First-principles data

1. intermetallic FeRhNi4 (Amm2, orthorhombic): DFT (PBEsol) R at 589 nm 71.26 %, index of refraction at 589 nm 2.850, 589 nm extinction coefficient 4.984, index of refraction at 193 nm 1.150, 193 nm extinction coefficient 1.924
2. titanium nickel germanide TiNiGe (P4/nmm, tetragonal): r2SCAN meta-GGA volume 13.9 Å³ per atom
3. NaMgSb (P4/nmm), -1% uniaxial strain along [110]: LAK electron effective mass m* 0.40 m_e
4. Ag4In4Se5S3 (P1), +1% biaxial strain in the (001) plane: HSE06 hybrid DFT lattice constant a 6.999 angstrom, lattice constant b 7.353 angstrom, cell length c 8.450 angstrom, mass per unit volume 5.277 g/cm³, average distance from each atom to its closest neighbor 2.543 angstrom, minimum distance from S to its nearest neighbors 2.479 angstrom
5. CoPO (P213): HSE06 hybrid DFT electron effective mass m* 2.02 m_e
6. MoSi2-type Zr2Pd (I4/mmm): EAM (force field) volume 21.0 Å³ per atom [measured: volume = 19.87 Å³/atom (diffraction)]
7. indium aluminum phosphide InAlP2 (P-4m2, tetragonal), +3% uniaxial strain along [001]: HSE06@PBE calculated smallest valence-to-conduction band gap at the same k-point 2.399 eV [measured: In0.5Al0.5P (zincblende random alloy, F-43m): smallest direct gap = 2.6 eV (film, low-temperature optical absorption)]
8. intermetallic Fe4CoIn2 (R-3m, rhombohedral), -0.75% uniaxial strain along [0001]: DFT (PBEsol) density of states within about 0.2 eV of the Fermi energy 0.652 states/eV per atom, spin polarization around the Fermi energy -19.49 %, highest spin moment of any atom 2.428 μ_B, strain energy per atom 0.549 meV atom⁻¹, σ (uniaxial, tension positive) -1.719 GPa